DFT results

F4FrLa (Pnma); DFT-r2SCAN; volume: 19 Å³/atom
B32BaMg20 (P-6m2), spin polarization neglected; DFT-r2SCAN; volume: 13 Å³/atom
P2S2Sc2TlZr (P63/mmc); DFT-r2SCAN; volume: 21 Å³/atom
As4S2Se (Pnma); r2SCAN+rVV10; volume: 27 Å³/atom
Hg3Na2Y2 (I4/mmm); r2SCAN+rVV10; volume: 26 Å³/atom
GeS (Pmc21); r2SCAN+rVV10; volume: 21 Å³/atom; vs measured: GeS (Pnma): volume = 20.48 Å³/atom (diffraction)
Li3Fe4Ir8Si (Pm-3m); DFT-r2SCAN; volume: 13 Å³/atom
BaP2Zn2 (I4/mmm); DFT-r2SCAN; volume: 21 Å³/atom; vs measured: volume = 21.37 Å³/atom (diffraction)